Computed values

WGeSi (No. 8)
functional: PET-OMat-S (machine-learned potential)
volume: 14.5 A^3/atom

cristobalite-type GeO$_{2}$(001) slab (No. 92), 12.6 Å film
functional: vdW-DF
theoretical min. direct gap: 2.307 eV
lab value: bulk GeO2 (rutile, P42/mnm): band gap = 4.6 eV (single crystal, spectroscopic ellipsometry)

ordered GaP$_{0.4}$As$_{0.6}$(100) slab (No. 44), 3.9 Å film
functional: PBEsol+D3
remark: doubtful: the k-points may have missed a band edge, or a crossing of bands
EA: 3.67 eV

AlSc$_{4}$LaN$_{6}$ (No. 12)
functional: HSE06
theoretical band gap E$_{g}$: 1.34 eV

Cd$_{2}$PCl(11$\bar{2}$0) slab (No. 160), 4.3 Å film
functional: PBEsol
surface formation energy: 0.20 J/m2

ordered Ta$_{0.5}$Nb$_{0.5}$P (No. 7), neutral antisite Ta on the Nb sublattice ($\mathrm{Ta_{Nb}}$), 32-atom cell, from the pure elements
functional: r²SCAN+D3(BJ)-ATM
remark: doubtful: it includes the strain energy of another functional's geometry
energy of formation: 0.16 eV

Sc3BiS2Se2Te2, sheet
functional: LDA
electron effective mass m*: 0.45 m0

GaP(110) slab, 7.7 Å film
functional: rSCAN
ionization potential (IP): 5.71 eV
lab value: ionisation energy = 6.01 eV ((110) face)

ordered Cr$_{2}$S$_{1.5}$Se$_{1.5}$ (No. 146), neutral Cr vacancy defect ($\mathrm{v_{Cr}}$) (site 2 of 4), 30-atom cell, from the pure elements
functional: r²SCAN
energy of formation: 3.49 eV

Ga$_{2}$InScO$_{6}$ (No. 8)
functional: PBEsol
E$_{mix}$ (ref. InGaO$_{3}$ and ScGaO$_{3}$, both Cm): 6.626 meV per atom

InC (Fm-3m), neutral C vacancy, 32-atom cell, In-rich
functional: PET-OMAD-S (machine-learned potential)
energy of formation: -0.81 eV

In3As2Sb (I-4m2), (100) surface, 6.6 Å film
functional: PW91
remark: doubtful: it includes the strain energy of another functional's geometry
surface formation energy: 0.44 J/m2